{"formula": "Sc2MoO6", "sg": "I-42m", "xc": "PBEsol", "hole mass (harmonic mean over directions) [m_e]": 1.888}
{"formula": "KLaRu2O6", "sg": "C2/m", "xc": "r2SCAN", "formation energy [eV/atom]": -1.73}
{"formula": "Sn5Zn2Se3Te4", "sg": "Imm2", "xc": "LDA", "density of states within about 0.4 eV of the Fermi level [states/eV per atom]": 0.203}
{"formula": "NbSiC2", "sg": "P63mc", "xc": "r2SCAN", "formation energy [eV/atom]": 0.02}
{"formula": "Sr2SeI2", "sg": "R-3m", "xc": "mBJ", "electron effective mass [m_e]": 0.88}
{"formula": "FePd2Ni5", "sg": "I4/mmm", "case": "at 1.5 GPa", "xc": "LDA", "volume [Å³/atom]": 11.2}
{"formula": "PbH3BCl5NSi", "sg": "P21/m", "xc": "r2SCAN+rVV10", "formation energy [eV/atom]": -0.70}
{"formula": "Hf2CN", "sg": "P4/mmm", "xc": "LDA", "volume [Å³/atom]": 11.5}
{"formula": "ordered CdSn0.5Si0.5As2", "sg": "I-42m", "xc": "PBEsol", "density of states within about 0.2 eV of the Fermi level [states/eV per atom]": 0.099}
{"formula": "YNiIn", "sg": "P63/mmc", "xc": "MS0", "density of states within about 0.2 eV of the Fermi level [states/eV per atom]": 0.642}
{"formula": "NdNi4Si", "sg": "Cmmm", "xc": "PBEsol+DMFT", "largest lasting moment of a d shell in the paramagnet [μB]": 0.066, "largest instantaneous moment of a d shell [μB]": 1.007, "mass enhancement of the quasiparticles": 1.286}
{"formula": "ordered Zn0.5Cd0.5Se2", "sg": "P21/c", "xc": "PBEsol", "remark": "doubtful", "mean electronic relative permittivity": 13.29, "long-wavelength refractive index (mean over directions)": 3.646}
{"formula": "Ba2UCrO6", "sg": "Fm-3m", "xc": "PBEsol", "remark": "doubtful", "largest spin moment on one atom [μB]": 2.234}
{"formula": "HfCuIr2Co2Al2", "sg": "P-4m2", "xc": "LAK", "density of states within about 0.2 eV of the Fermi level [states/eV per atom]": 0.305}
{"formula": "AuAlF5", "sg": "P4/n", "xc": "r2SCAN+D3(BJ)", "density [g/cm³]": 5.364, "mean distance to the nearest neighbour [Å]": 1.788, "lattice constant a [Å]": 6.953, "lattice constant c [Å]": 4.085, "mean distance from the Al site to its 4 nearest neighbours [Å]": 1.687}
{"formula": "germanium diselenide", "sg": "P3121", "xc": "PBEsol+D3(BJ)", "calculated band gap [eV]": 0.67, "experiment": "GeSe2 (amorphous): optical gap 2.2 eV (optical absorption)"}
{"formula": "Cu3AsSe4", "sg": "P-43m", "xc": "r2SCAN", "density of states within about 0.2 eV of the Fermi level [states/eV per atom]": 0.371}
{"formula": "Ge2Bi2Se5", "case": "two-dimensional crystal, biaxial in-plane strain ε = -0.5%", "xc": "sX-LDA", "ionization potential [eV]": 6.04}
{"formula": "ScMnPd4", "sg": "F-43m", "xc": "r2SCAN", "magnetic moment [μB/atom]": 0.83}
{"formula": "PN2F5", "sg": "P1", "xc": "r2SCAN+D3(BJ)", "lattice constant a [Å]": 4.588, "lattice constant b [Å]": 4.865, "lattice constant c [Å]": 5.497, "density [g/cm³]": 2.139, "mean distance to the nearest neighbour [Å]": 1.445}
{"formula": "TiVMn2S8", "sg": "P1", "xc": "rVV10", "volume [Å³/atom]": 18.4}
{"formula": "MoNi5", "sg": "P-62m", "case": "at 10 GPa", "xc": "SevenNet-l3i5 (machine-learned potential)", "volume [Å³/atom]": 11.0}
{"formula": "Rb2AuBr7", "sg": "I4/mmm", "xc": "GW (G0W0 from PBE)", "calculated smallest direct gap [eV]": 2.862}
{"formula": "CsCl-type AgLi", "xc": "r2SCAN", "volume [Å³/atom]": 15.3, "experiment": "volume 15.90 Å³/atom (diffraction)"}